Calculated properties

| formula | symmetry | case | experiment | method | remark | result |
|---|---|---|---|---|---|---|
| Sr<sub>2</sub>ScTaO<sub>6</sub> | Amm2, no. 38 | applied [001]–[100] shear of +5.4% | - | vdW-DF | doubtful: the cell may not be fully relaxed | calculated band gap 1.4 eV |
| GaB<sub>3</sub>N<sub>2</sub>P<sub>2</sub> | P-6m2, no. 187 | - | - | DFT (LDA) | - | elastic constant C13 4.32 GPa; elastic constant C33 31.70 GPa; elastic constant C44 9.20 GPa; Poisson's ratio (Hill average) 0.341 |
| C15 ZrCo2 | Fd-3m | spins ferromagnetic | ZrCo2 (Fd-3m): density = 8.46 g/cm³; ZrCo2 (Fd-3m): a = 6.95 Å | DFT-PBE | - | lattice constant a 6.891 Å; density 8.487 g/cm³; mean distance to the nearest neighbour 2.577 Å |
| LuGa<sub>2</sub>AlO<sub>6</sub> | Cm, no. 8 | under 3 GPa pressure | - | RPBE | - | volume 12 Å³/atom |
| Tl3AlGa2S3Se3 | Cm | - | - | PET-MAD-S 1.6+D3(BJ) (machine-learned potential) | - | lowest optical phonon at the zone centre (negative if imaginary) 38.39 cm⁻¹ |
| lanthanum lutetium oxide | P3m1, no. 156 | - | - | MACE-MPA-0+D3(BJ) (machine-learned potential) | - | lowest optical phonon at the zone centre (negative if imaginary) 42.99 cm⁻¹ |
| CrOsHgZn | P4mm, no. 99 | under 8 GPa pressure | - | MACE-MPA-0 (machine-learned potential) | - | volume 15 Å³/atom |
| Sc2ZrAs2Se2 | Pmmm | - | - | PET-OMAD-S (machine-learned potential) | - | volume 22 Å³/atom |